[r²SCAN] ZrIr2Si2 [I4/mmm]: D(E) averaged from about 0.2 eV below to about 0.2 eV above EF = 0.329 states/eV per atom, G_VRH = 114.6 GPa, modulus of elasticity (Hill average) = 294.4 GPa, elastic constant C11 = 380.4 GPa, elastic constant C12 = 162.9 GPa, elastic constant C13 = 138.7 GPa
[PET-OMat-S (machine-learned potential)] FeIr2 [P2_1/m]: V/N = 13.2 Å³ per atom
[PBEsol] RbNaMnH6 [F-43m] (remark: without LO-TO splitting): ω_max(Γ) = 1709 cm-1
[HSE06] Fe3AlInSi3 [P-1], -2% biaxial strain in the (001) plane: calculated bandgap energy = 0.71 eV
[rev-vdW-DF2] SnC2O4 [C2/c], -0.5% biaxial strain in the (001) plane: ΔE vs. the undeformed cell = 0.157 meV per atom, average in-plane stress (σxx + σyy)/2 (tensile > 0) = -0.246 GPa
[LDA] Al2B4N5P [P3m1]: D(E) averaged from about 0.4 eV below to about 0.4 eV above EF = 0.156 states/eV per atom
[MACE-MPA-0 (machine-learned potential)] CaLaGa4 [F-43m] (remark: without LO-TO splitting): ω_max(Γ) = 175 cm-1
[r²SCAN] ordered Ge1.25Si1.75C [Pm], +2% uniaxial strain along [001]: a-axis length = 7.072 Å, unit cell dimension b = 3.494 Å, c-axis length = 10.81 Å, volumetric mass density = 4.012 g/cm^3, average nearest-neighbour interatomic distance = 2.082 Å, shortest Ge nearest-neighbour distance = 2.014 Å
[AM05] NiAs-type niobium monosulfide: calculated bandgap energy = 0.00 eV
[r2SCAN+rVV10] SrScAg2Ga2 [P-3m1]: V/N = 21.8 Å³ per atom
[BLYP+SOC] CoRu2Ni [P4/mmm] (remark: doubtful): magnetic moment = 0.28 μB per atom
[r2SCAN+rVV10] Sc3Y2Ga2N7 [R3m], -2.4% biaxial strain in the (0001) plane: calculated direct gap Eg,dir = 1.164 eV
[r²SCAN] Ru5Co3PtNi [P4mm]: magnetic moment = 0.54 μB per atom
[HSE06] Pt5CuSi [P4/mmm]: V/N = 14.9 Å³ per atom
[r²SCAN] RuPd4Zn5 [P4/mmm]: formation enthalpy = -0.45 eV atom⁻¹
[r2SCAN+rVV10] C4H10N2O4 [P2_12_12_1], at 2 GPa: calculated direct gap Eg,dir = 5.391 eV; vs experiment: C4H10N2O4 (P212121) at ambient pressure: optical gap = 5.1 eV (single crystal, UV-vis absorbance and diffuse reflectance edge)
[PBEsol] Sc3Sb2Te [P-3m1]: calculated bandgap energy = 0.00 eV
[LDA] TaV2C2 [R-3m] (remark: doubtful: it includes the strain energy of another functional's geometry): formation enthalpy = -0.55 eV atom⁻¹
[r2SCAN+SOC] LaPdCuLi [R3m], +3.6% shear strain between [11-20] and [1-100]: calculated bandgap energy = 0.00 eV
[PBEsol+SOC] KNaPuCl6 [Cm]: maximum atom-resolved spin moment = 3.837 Bohr magnetons, largest single-atom μ_orb (magnitude) = 2.924 Bohr magnetons
[CHGNet 0.3.0 (machine-learned potential)] BaRhO6I [P312]: V/N = 15.9 Å³ per atom
[PBEsol] hcp Cu [P63/mmc], +4.5% biaxial strain in the (0001) plane (remark: without LO-TO splitting): ω_max(Γ) = 261 cm-1
[r2SCAN+D3(BJ)] C12H16Cl2CuN4O8 [P-1]: a-axis length = 7.574 Å, unit cell dimension b = 7.779 Å, c-axis length = 7.806 Å, volumetric mass density = 1.950 g/cm^3, average nearest-neighbour interatomic distance = 1.204 Å
[PBEsol] Y6WO12 [R-3], -1% uniaxial strain along [0001]: ΔE vs. the undeformed cell = 1.000 meV per atom, stress along the uniaxial loading direction (positive for tension) = -2.252 GPa
[OFR2] LuFeNO [P4/mmm]: magnetic moment = 0.98 μB per atom
[PBEsol] NaSbV4O12 [P-1], +2% biaxial strain in the (001) plane: a-axis length = 5.487 Å, unit cell dimension b = 7.302 Å, c-axis length = 7.175 Å, volumetric mass density = 3.405 g/cm^3, average nearest-neighbour interatomic distance = 1.774 Å, shortest Sb nearest-neighbour distance = 2.210 Å
[PBEsol] Mg2Cu [Fm-3m]: V/N = 20.0 Å³ per atom; vs experiment: Mg2Cu (Fddd): volume = 18.22 Å³/atom (diffraction)
[rVV10] As2OS2 [P4/nmm] (remark: doubtful: the gap is so narrow that the bands may be inverted): harmonic average of the effective mass of holes over crystal directions = 0.062 m_0
[vdW-DF3-opt2] MgZn5Se2Te4 [P3m1], +1.5% uniaxial strain along [1-100]: calculated bandgap energy = 0.56 eV
[PET-OMat-S (machine-learned potential)] CaMg2Ge2 [I4/mmm]: G_VRH = 21.72 GPa, modulus of elasticity (Hill average) = 56.38 GPa, elastic constant C11 = 89.71 GPa, elastic constant C12 = 14.44 GPa, elastic constant C13 = 31.61 GPa, elastic constant C33 = 84.27 GPa
[PBEsol] NaAuO2 (sodium aurate) [Cmcm]: V/N = 15.0 Å³ per atom
[HSE06] SnSSe [P6_3mc]: calculated direct gap Eg,dir = 1.810 eV